First-principles data

In6Te3Se2S (space group P3m1), Ga substituting for In (site 2 of 6), 1 in 24
functional: PBE+D3(BJ)
a-axis lattice constant: 4.157 Å
c lattice constant: 25.19 Å
average bond length at the dopant site (4 nearest neighbors): 2.574 Å
per-atom volume change ΔV/V0: -0.705 %

Hf2SnSiO8 (space group I-4m2, no. 119), substitutional vanadium on the Hf site (4-fold site), 1 in 4
functional: r2SCAN
a-axis lattice constant: 6.562 Å
c lattice constant: 6.433 Å
average bond length at the dopant site (4 nearest neighbors): 1.923 Å
per-atom volume change ΔV/V0: -2.608 %

TaW, (100) film, about 10 Å thick, with Nb for the outermost Ta
functional: PBEsol
work function Φ: 4.00 eV

dimolybdenum carbide (space group Pbcn, no. 60), (010) facet, 12.0 Å film
functional: MACE-MPA-0 (machine-learned potential)
surface energy: 2.95 J m-2

Ge2Si3 (space group P-1, no. 2), substitutional Al on the Si site (AlSi) (next to 3 Ge and 1 Si), 1 in 18
functional: PBEsol
substitution energy E_sub: 0.46 eV

4H-ZnSe (space group P63mc), (10-10) surface, 10.3 Å film
functional: LDA
ionization potential: 5.85 eV
experiment: ZnSe (F-43m): ionisation energy = 6.82 eV (vacuum-cleaved surface)

K2Sb4S7 (space group C2/c), neutral Sb-on-K antisite, 26-atom cell
functional: r2SCAN
mean radial displacement of the defect's first coordination shell (positive outward): -0.111 Å
largest displacement of a host atom: 0.600 Å

In6Se5S (space group Cm, no. 8), 2D sheet, 2 layers
functional: PBE+D3(BJ)
remark: doubtful
electron affinity: 4.66 eV

HfTiCo2Sb2 (space group R3m, no. 160), (11-20) facet, 6.3 Å film
functional: HSE06
calculated band gap: 0.52 eV

Sn2S3Se (space group Cm, no. 8)
functional: PBE+D3(BJ)
mean nearest-neighbour (NN) distance of sulfur for a coordination number of 3: 2.591 Å

AgLiCl2 (space group R-3m), (10-10) surface, 8.6 Å film
functional: PBE
remark: doubtful: it includes the strain energy of another functional's geometry
surface energy: 0.30 J m-2

C15 MgZn2, neutral missing Zn atom (VZn), 24-atom cell, Mg-rich
functional: LDA
remark: doubtful
formation energy E_f: 0.72 eV

In3AlO6 (space group R3, no. 146)
functional: r2SCAN+rVV10
me*: 0.24 m_0

zinc-blende gallium phosphide, (110) facet, 13.5 Å film
functional: MS2
ionization potential: 5.57 eV
experiment: ionisation energy = 6.01 eV ((110) face)

sodium lutetium sulfide (space group R-3m, no. 166), (11-20) facet, 5.8 Å film
functional: r2SCAN
ionization potential: 4.79 eV

In3GaAlAs5 (space group R3m), (11-20) surface, 4.2 Å film
functional: TPSS
remark: doubtful: it includes the strain energy of another functional's geometry
surface energy: 0.38 J m-2

RhPd2 (space group P-3m1), neutral Rh-on-Pd antisite, 27-atom cell, Pd-rich
functional: MACE-MPA-0 (machine-learned potential)
formation energy E_f: -0.04 eV

SnZnSeTe (space group R3m), In substituting for Sn, 1 in 7
functional: PBEsol
a-axis lattice constant: 4.080 Å
c lattice constant: 20.11 Å
average bond length at the dopant site (3 nearest neighbors): 2.940 Å
per-atom volume change ΔV/V0: -2.542 %

ruthenium(III) bromide (space group P63/mcm, no. 193), neutral interstitial H atom (H_i), 24-atom cell, Ru-rich
functional: SCAN
remark: doubtful: it includes the strain energy of another functional's geometry
formation energy E_f: 0.46 eV

Si2CGe (space group P-4m2, no. 115), neutral missing C atom (VC), under -1% of biaxial strain in the (001) plane (on the ordered crystal's own axes), 32-atom cell
functional: PBE
mean radial displacement of the defect's first coordination shell (positive outward): -0.203 Å
largest displacement of a host atom: 0.331 Å

2H-molybdenum diselenide, substitutional In on the Mo site (InMo), 25% In
functional: LDA (VWN)
calculated energy gap between occupied and unoccupied states: 0.000 eV

Al2Cu (space group P2/m, no. 10), (001) facet, 6.6 Å film
functional: r2SCAN
electronic DOS in a window of about ±0.2 eV centered on the Fermi energy: 0.478 states/eV per atom

Al2GaPAs2 (space group P1, no. 1)
functional: PBEsol
directionally averaged hole effective mass (harmonic mean): 0.221 m_0
excess enthalpy over a mechanical mixture of P3m1 Ga3PAs2 and P3m1 Al3PAs2: 3.388 meV atom⁻¹

Fe2CoPd (space group P4/mmm, no. 123), (110) facet, 7.8 Å film
functional: LDA
work function Φ: 4.81 eV

LaAu (space group Cmcm, no. 63), (010) facet, 17.0 Å film
functional: r2SCAN
electronic DOS in a window of about ±0.2 eV centered on the Fermi energy: 0.827 states/eV per atom

EuCd2As2 (space group P-3m1), (0001) surface, 14.2 Å film
functional: r2SCAN
maximum site-projected spin moment: 6.836 μB

příbramite (copper antimony diselenide) (space group Pnma, no. 62), (010) facet, 6.1 Å film
functional: PBE
electron affinity: 4.22 eV
experiment: CuSbSe2 (Pnma): electron affinity = 3.84 eV (hydrazine solution-processed film, from valence band edge plus gap)

Si4C3Ge (space group Cm, no. 8)
functional: PET-OMAD-S (machine-learned potential)
cell volume per atom: 12.6 Å3/atom

SnPb2CGe2 (space group I-4m2, no. 119)
functional: r2SCAN+SOC
calculated band gap: 0.00 eV

thortveitite-type indium disilicate, neutral missing O atom (VO) (site 2 of 3), 33-atom cell
functional: PBE
mean radial displacement of the defect's first coordination shell (positive outward): -0.335 Å
largest displacement of a host atom: 0.336 Å

WNbO4 (space group Cmmm, no. 65), (010) facet, 3.5 Å film
functional: r2SCAN
surface energy: 1.45 J m-2

Hf2SnS6 (space group C2/m, no. 12)
functional: r2SCAN
me*: 0.60 m_0